Computed values

| crystal | space group | case | measured | theory | remark | result |
|---|---|---|---|---|---|---|
| LiBS2 | R3m | at 8 GPa | - | PW91 | - | directionally averaged hole effective mass (harmonic mean) 0.791 mₑ |
| orthorhombic Na₂S | Pnma, #62 | - | - | vdW-DF-C09 | - | directionally averaged hole effective mass (harmonic mean) 0.728 mₑ |
| tetragonal Li₂CdSnS₄ | I4̄2m, #121 | - | - | PBEsol+D3 | - | directionally averaged hole effective mass (harmonic mean) 0.534 mₑ; polycrystalline shear modulus in the Voigt-Reuss-Hill approximation 15.91 GPa; Hill Young's modulus EH 42.71 GPa; C11 65.65 GPa; C12 48.65 GPa |
| tetragonal Pb₂ZrTiO₆ | P4mm, #99 | -3% uniaxial deformation along [110], cell otherwise fixed | - | DFT (PBE) | - | directionally averaged hole effective mass (harmonic mean) 0.529 mₑ; E_strain 9.727 meV per atom; uniaxial stress (+ tensile, − compressive) -7.059 GPa |
| zincblende ZnTe | - | - | hole mass = 0.65 m_e (zincblende, 300 K), melting point = 1563 K | r2SCAN meta-GGA | - | directionally averaged hole effective mass (harmonic mean) 0.226 mₑ; melting temperature 1417 K |
| tetragonal PbSrTi₂O₆ | P4mm, #99 | - | - | WC | - | directionally averaged hole effective mass (harmonic mean) 1.496 mₑ |
| orthorhombic ZrSi₃O₈ | Fmm2, #42 | - | - | r2SCAN meta-GGA | doubtful | directionally averaged hole effective mass (harmonic mean) 2.004 mₑ |
| monoclinic GaSc₆InN₈ | C2/m, #12 | - | - | r2SCAN meta-GGA | - | directionally averaged hole effective mass (harmonic mean) 0.389 mₑ |
| rhombohedral LiBiSn₂O₆ | R3, #146 | external pressure of 6 GPa | - | DFT (PBEsol) | - | directionally averaged hole effective mass (harmonic mean) 1.570 mₑ |
| CdZnSi2O6 | R3 | - | - | DFT (PBEsol) | doubtful | directionally averaged hole effective mass (harmonic mean) 2.078 mₑ |
| tetragonal CsNaNb₂O₆ | P4/mmm, #123 | - | - | DFT (PBEsol) | doubtful | directionally averaged hole effective mass (harmonic mean) 0.943 mₑ |
| WO3 | P4/nmm | +0.75% biaxial strain in the (001) plane | - | DFT (PBEsol) | doubtful | directionally averaged hole effective mass (harmonic mean) 1.677 mₑ |